Formula & Symmetry & experimental value & Method & Formation energy [eV per atom] \\
\hline
zinc-blende strontia & - & SrO (Fm-3m): formation enthalpy -590.4 kJ/mol, or -3.06 eV/atom (298 K) & DFT-r2SCAN & -2.8 \\
cubic double perovskite Ba$_2$FeReO$_6$ & - & - & DFT-r2SCAN & -2.4 \\
Rb$_2$BiCuCl$_6$ & Fm-3m & - & HSEsol & -1.4 \\
Ra$_2$AcBiO$_6$ & Fm-3m & - & DFT-r2SCAN & -2.5 \\
Ag$_2$B$_4$O$_7$ & P-6 & - & r2SCAN+rVV10 & -2.0 \\
AcAuSn & F-43m & - & DFT-r2SCAN & -0.9 \\
MnV$_2$O$_5$ & C2/c & - & r2SCAN+U & -2.4 \\
GdAlSi & P-6m2 & - & DFT-r2SCAN & -0.6 \\
RbTeBr$_5$ & C2 & - & r2SCAN+rVV10 & -0.8 \\
KAlCr$_2$O$_8$ & C2/m & - & DFT-r2SCAN & -2.2 \\
LaCoO3 & R-3c & formation enthalpy -1232 kJ/mol, or -2.554 eV/atom (powder, 298.15 K, acid solution calorimetry) & DFT-PBE & -2.2 \\
Zr$_4$CoBe & I422 & - & DFT-r2SCAN & -0.1 \\
CoIr & P4/mmm & - & DFT-r2SCAN & 0.1 \\
Eu$_3$BiN & Pm-3m & - & DFT-PBE & -1.0 \\
WMoB2 & I41md & - & DFT-PBE & -0.5 \\
Gd$_2$AlSi$_2$ & Immm & - & DFT-r2SCAN & -0.7 \\